compound	symmetry	system	theory	remark	result	experimental value
V2MgC4O12	C2	-	r2SCAN	-	total magnetic moment per atom 0.21 μB/atom	-
Sc4InN5	C2/m	-	PBEsol	-	lowest optical phonon frequency at Γ (imaginary shown as negative) 128.2 cm^-1; mean electronic dielectric constant ε∞ 10.02; zero-frequency electronic refractive index (directional average) 3.165	-
Si	Ia-3	-	LDA	without LO-TO splitting	highest optical phonon frequency at Γ 461 cm^-1	Si (Fd-3m): highest zone-centre phonon = 521 cm⁻¹ (at room temperature, by Raman spectroscopy)
WZr2Hf2C5	R-3m	(0001)-plane biaxial strain: +1%	PBEsol	-	theoretical band gap 0.00 eV	-
CoNi2Si6	Immm	-	r2SCAN+rVV10	-	DOS at the Fermi level 0.130 states/eV per atom	-
L12 MnPd3	Pm-3m	-	r2SCAN+rVV10	-	total magnetic moment per atom 1.24 μB/atom	-
LiCs5S3	P-62m	at a pressure of 2 GPa	PBE	-	lattice parameter along the a axis 8.827 angstrom; c-axis length 4.833 angstrom; calculated density 3.909 g/cm³; average nearest-neighbor distance 2.937 angstrom; average distance from the S site to its first coordination shell 2.380 angstrom	-
Fe6GdSi6	P6/mmm	-	PBE+U	-	theoretical Eg sampled on the k-grid (possibly larger than the full-zone gap, set to 0 when less than 0.1 eV) 0.00 eV	-